First-principles data

Compound, Space group, System, Functional, Remark, Result, experiment
MoRu, P-6m2, (0001) plane strained biaxially by -1.2%, LDA, -, mean density of states in a window of roughly ±0.2 eV centred on E_F 0.825 states/eV per atom; Fermi-surface average of v_F 5.572 10⁵ m/s; E(ε) − E(0) 8.483 meV per atom; mean in-plane stress σ_∥ (positive = tensile) -8.342 GPa, -
ZrWAl₆, C2/m, -, r2SCAN, -, mean density of states in a window of roughly ±0.2 eV centred on E_F 0.208 states/eV per atom, -
gamma-MoC, P-6m2, +1.5% shear strain between [1-100] and [11-20], PBE, -, mean density of states in a window of roughly ±0.2 eV centred on E_F 0.213 states/eV per atom; Fermi-surface average of v_F 5.578 10⁵ m/s; E(ε) − E(0) 1.449 meV per atom; shearing stress 2.950 GPa, -
RbBi2, Fd-3m, -, PBEsol, "doubtful: the k-mesh, or the interpolation on it, may be too coarse", mean density of states in a window of roughly ±0.2 eV centred on E_F 0.680 states/eV per atom, -
AlB₃N₂P₂, P3m1, under 1 GPa pressure, PBE+D3(BJ), -, mean density of states in a window of roughly ±0.2 eV centred on E_F 0.156 states/eV per atom, -
silicon carbide, P-6m2, -, GFN1-xTB (tight binding), -, mean density of states in a window of roughly ±0.2 eV centred on E_F 0.404 states/eV per atom; Fermi-surface average of v_F 5.701 10⁵ m/s; energy relative to zinc blende 1372 meV per atom, -
gallium sesquisulfide, R-3c, in the In₂S₃ lattice, PBEsol+D3(BJ), doubtful, mean density of states in a window of roughly ±0.2 eV centred on E_F 0.036 states/eV per atom, -
PbSiGe₂, P-4m2, -1.2% strain applied along the [100] axis, r2SCAN, doubtful, mean density of states in a window of roughly ±0.2 eV centred on E_F 0.063 states/eV per atom, -
La₃Si₂, P4/mbm, under 3 GPa pressure, optB86b-vdW, -, mean density of states in a window of roughly ±0.2 eV centred on E_F 1.084 states/eV per atom, -
Sn₅Si₂C, P3m1, -, PBE+SOC, -, mean density of states in a window of roughly ±0.2 eV centred on E_F 0.301 states/eV per atom, -
IrPdGe, P-62m, -, LDA, -, mean density of states in a window of roughly ±0.2 eV centred on E_F 0.659 states/eV per atom, -
FeCoNi, I4mm, -, PBEsol, -, mean density of states in a window of roughly ±0.2 eV centred on E_F 1.145 states/eV per atom; Fermi-surface average of v_F 2.614 10⁵ m/s; DOS spin polarization near E_F -65.32 %; maximum atom-resolved spin moment 2.465 Bohr magnetons, -
copper antimony ditelluride, P-4m2, -, LDA, -, mean density of states in a window of roughly ±0.2 eV centred on E_F 0.187 states/eV per atom, -
Si₂GeSn, P3m1, -, LDA, "doubtful: the k-mesh, or the interpolation on it, may be too coarse", mean density of states in a window of roughly ±0.2 eV centred on E_F 0.076 states/eV per atom, -
TaWTe₄, P-6m2, (0001) plane strained biaxially by -1%, LDA, -, mean density of states in a window of roughly ±0.2 eV centred on E_F 0.576 states/eV per atom; E(ε) − E(0) 2.978 meV per atom; mean in-plane stress σ_∥ (positive = tensile) -1.820 GPa, -
hcp Pd, P63/mmc, -, WC, -, mean density of states in a window of roughly ±0.2 eV centred on E_F 2.293 states/eV per atom; Fermi-surface average of v_F 2.555 10⁵ m/s, -
Ta4NbC5, R-3m, -, PBEsol, -, mean density of states in a window of roughly ±0.2 eV centred on E_F 0.340 states/eV per atom, -
HfTiSi₂, Amm2, in the HfTiGe₂ lattice, PBEsol, -, mean density of states in a window of roughly ±0.2 eV centred on E_F 0.521 states/eV per atom; Fermi-surface average of v_F 3.922 10⁵ m/s, -
Hf₂TiTe₆, P-3m1, -, r2SCAN+D3(BJ), -, mean density of states in a window of roughly ±0.2 eV centred on E_F 0.291 states/eV per atom, -
PdAu, R-3m, +1.2% strain applied along the [1-100] axis, PBEsol, "doubtful: the average over energy may be far from the value at the Fermi level itself, and can even change the other way", mean density of states in a window of roughly ±0.2 eV centred on E_F 0.660 states/eV per atom, -
InGaBAs3, P3m1, on the lattice of InGaBP3, SCAN, -, mean density of states in a window of roughly ±0.2 eV centred on E_F 0.037 states/eV per atom, -
LaCu2, P6/mmm, -, LDA, -, mean density of states in a window of roughly ±0.2 eV centred on E_F 0.608 states/eV per atom; Fermi-surface average of v_F 5.453 10⁵ m/s, -
B20 nickel monosilicide, -, (001) plane strained biaxially by -1%, LDA, -, mean density of states in a window of roughly ±0.2 eV centred on E_F 0.319 states/eV per atom; E(ε) − E(0) 1.265 meV per atom; mean in-plane stress σ_∥ (positive = tensile) -1.723 GPa, -
D019 V3Sn, P63/mmc, -, PBEsol, -, mean density of states in a window of roughly ±0.2 eV centred on E_F 1.330 states/eV per atom, -
TiNb, Cmmm, -, PBE, -, mean density of states in a window of roughly ±0.2 eV centred on E_F 1.726 states/eV per atom; Fermi-surface average of v_F 3.569 10⁵ m/s, -
ZrCuHg₂, F-43m, -, MS2, -, mean density of states in a window of roughly ±0.2 eV centred on E_F 0.399 states/eV per atom; Fermi-surface average of v_F 5.908 10⁵ m/s, -
dimanganese arsenide, P4/nmm, treated as non-magnetic, PBE, -, mean density of states in a window of roughly ±0.2 eV centred on E_F 1.132 states/eV per atom, -
ZrNbSe₂Te₂, -, 2D sheet, PBE, -, mean density of states in a window of roughly ±0.2 eV centred on E_F 0.566 states/eV per atom, -
ScMnNi₄In₂, R-3m, (0001) plane strained biaxially by -0.75%, PBE, -, mean density of states in a window of roughly ±0.2 eV centred on E_F 0.605 states/eV per atom; DOS spin polarization near E_F -21.78 %; maximum atom-resolved spin moment 3.583 Bohr magnetons; E(ε) − E(0) 1.333 meV per atom; mean in-plane stress σ_∥ (positive = tensile) -1.920 GPa, -
CsCl-type LaAg, Pm-3m, -, r2SCAN, -, mean density of states in a window of roughly ±0.2 eV centred on E_F 0.827 states/eV per atom; Fermi-surface average of v_F 5.436 10⁵ m/s; Hill shear modulus 15.92 GPa; polycrystalline Young's modulus (Hill) 43.56 GPa; elastic stiffness coefficient c11 67.78 GPa; elastic stiffness coefficient c12 48.59 GPa, "C11 60.3 GPa (270 K, elastic constant measurement), C12 43.2 GPa (270 K, elastic constant measurement)"
YCoGa5, P4/mmm, +4.5% biaxial strain in the (001) plane, PBE, -, mean density of states in a window of roughly ±0.2 eV centred on E_F 0.356 states/eV per atom; E(ε) − E(0) 32.72 meV per atom; mean in-plane stress σ_∥ (positive = tensile) 6.272 GPa, -
Cu₃AsSe₃S, R3m, in the Cu₃TaSe₃S lattice, LDA, -, mean density of states in a window of roughly ±0.2 eV centred on E_F 0.616 states/eV per atom, -